Simulation summary

As measured, unstrained RhSn2 (I4/mcm) has a volume of 19.25 Å³/atom (diffraction). According to HSE, RhSn2 (space group Cmce) (-1% uniaxial strain along [100]) has an atomic volume of 20 A^3/atom.

In experiments on YS (Fm-3m), the volume is 20.65 Å³/atom (diffraction). According to PET-OMat-S (machine-learned potential), YS (space group P6₃/mmc) (started as NiAs type) has an atomic volume of 22 A^3/atom.

According to SevenNet-l3i5 (machine-learned potential), ZrSe₂ (space group Pca2₁) has an atomic volume of 24 A^3/atom.

According to HSE06+D3, As₄Te₅ (space group P2₁/m) (at 0.5 GPa) has an atomic volume of 32 A^3/atom.